Crystal & Space group & System & Functional & Remark & Result & experimental value \\
\hline
Ca$_{2}$AgIn intermetallic & - & slab model of the (100) surface, ~10 Å thick ({110} of the parent cubic lattice), outermost Ca replaced by La & PBEsol & doubtful & mean density of states in a window of roughly ±0.2 eV centred on E$_{F}$ 0.761 states/eV per atom & - \\
Al$_{2}$AsSb & Amm2, orthorhombic & - & r²SCAN & - & mean density of states in a window of roughly ±0.4 eV centred on E$_{F}$ 0.313 states/eV per atom & - \\
HfNb$_{4}$MoN$_{6}$ (hafnium niobium molybdenum nitride) & R3, rhombohedral & - & HSE06 & - & heat of formation -1.20 eV per atom & - \\
Ge5Si & P21/m & (010) surface, 6.0 Å film, hydrogen-capped & HISS & - & calculated electronic band gap 2.38 eV & - \\
vacancy-ordered double perovskite Cs$_{2}$HfBr$_{6}$ & Fm$\bar{3}$m, cubic & (111)-oriented surface, thickness t = 12.4 Å & HSE12s & - & valence band maximum below the vacuum level 7.19 eV & - \\
L10 CoPt & P4/mmm, tetragonal & - & v2-sregTM & - & mean density of states in a window of roughly ±0.4 eV centred on E$_{F}$ 0.936 states/eV per atom; spin polarization P close to the Fermi level -57.19 %; maximum atom-resolved spin moment 1.993 Bohr magnetons & ordered moment 1.7 μB (for Co, on a powder) \\
hexagonal WSi$_{2}$ & P6$_{2}$22, hexagonal & Cu atom occupying a Si lattice site, 1 in every 18 substituted & PET-OMat-S (machine-learned potential) & - & energy of substitution 0.16 eV & - \\
SrAg$_{4}$ intermetallic & I4/mmm, tetragonal & (100)-oriented surface, thickness t = 8.6 Å & v2-sregTM & doubtful & mean density of states in a window of roughly ±0.2 eV centred on E$_{F}$ 0.412 states/eV per atom & - \\
GaAlSe3 & Cc & - & evGW0@r2SCAN & - & calculated electronic band gap 3.05 eV & - \\
cubic BaZrO$_{3}$ & Pm$\bar{3}$m, cubic & - & TASK & - & calculated widest band gap in the vicinity of the Fermi level 4.431 eV; calculated energy gap between occupied and unoccupied states 4.431 eV & band gap 4.8 eV (cubic perovskite, powder, UV-visible spectroscopy) \\
BeTlSbCl6 & P3 & sheet, 1 layer & LDA & doubtful & E$_{vac}$ − E$_{CBM}$ 1.64 eV & - \\
TiHf$_{2}$NbC$_{4}$ (titanium hafnium niobium carbide) & R3m, rhombohedral & (11$\bar{2}$0)-oriented surface, thickness t = 8.0 Å & r2SCAN+SOC & doubtful: it includes the strain energy of another functional's geometry & E$_{surf}$ 3.62 J m-2 & - \\
C38-type MnAlGe & - & - & PBEsol & - & mean density of states in a window of roughly ±0.2 eV centred on E$_{F}$ 0.607 states/eV per atom; spin polarization P close to the Fermi level -38.16 %; maximum atom-resolved spin moment 1.808 Bohr magnetons & ordered moment 1.4 μB (powder, for Mn, neutron diffraction) \\
Ti$_{3}$S (titanium sulfide) & Cmcm, orthorhombic & (110)-oriented surface, thickness t = 9.4 Å & PBEsol & - & work function 3.36 eV & - \\
CdAl$_{2}$SnO$_{6}$ (cadmium aluminum tin oxide) & P$\bar{3}$m1, trigonal & neutral vacancy on the O sublattice (next to 3 Al), 30-atom simulation cell, with respect to the elemental phases & LAK & doubtful: it includes the strain energy of another functional's geometry & defect formation energy 6.99 eV & - \\
Ag$_{5}$Cu$_{4}$ intermetallic & R3, rhombohedral & - & r²SCAN & - & mean density of states in a window of roughly ±0.4 eV centred on E$_{F}$ 0.273 states/eV per atom & - \\
MgCdZnSe3 & P63mc & (10-10) surface, 3.6 Å film & r2SCAN+D3(BJ) & - & valence band maximum below the vacuum level 5.84 eV & - \\
Ge & P4$_{2}$/mnm, tetragonal & (101)-oriented surface, film thickness: 9.7 Å, termination: H & HSE06 & - & calculated smallest direct gap 2.308 eV; E$_{surf}$ with the bulk solid and H$_{2}$ molecules as reference states 0.229 J m-2 & - \\
Y4ZnSe3 & I4/mmm & neutral Se vacancy (site 1 of 2), 32-atom cell, from the pure elements & r2SCAN+SOC & - & defect formation energy 4.72 eV & - \\
Cs$_{2}$InBr$_{5}$ (cesium indium bromide) & I4mm, tetragonal & - & WC & doubtful: it includes the strain energy of another functional's geometry & heat of formation -1.49 eV per atom & - \\
Sr$_{2}$Au$_{2}$Al intermetallic & Fdd2, orthorhombic & - & PBEsol & - & heat of formation -0.64 eV per atom & - \\
LaAu4AgGa2 & R-3m & (11-20) surface, 8.9 Å film & HSE06 & doubtful: it includes the strain energy of another functional's geometry & E$_{surf}$ 0.85 J m-2 & - \\
Ta$_{5}$Ru intermetallic & C2/m, monoclinic & (100)-oriented surface, thickness t = 19.4 Å & PBEsol & - & E$_{surf}$ 3.41 J m-2 & - \\
As$_{2}$Sb$_{2}$Se$_{3}$ & C2/m, monoclinic & - & rVV10 & - & lattice parameter along the a axis 6.988 Å; lattice parameter b 4.049 Å; c 13.43 Å; calculated density 5.596 g/cc; average distance from each atom to its closest neighbor 2.810 Å; avg. distance from Se to its 6 NNs 3.078 Å & - \\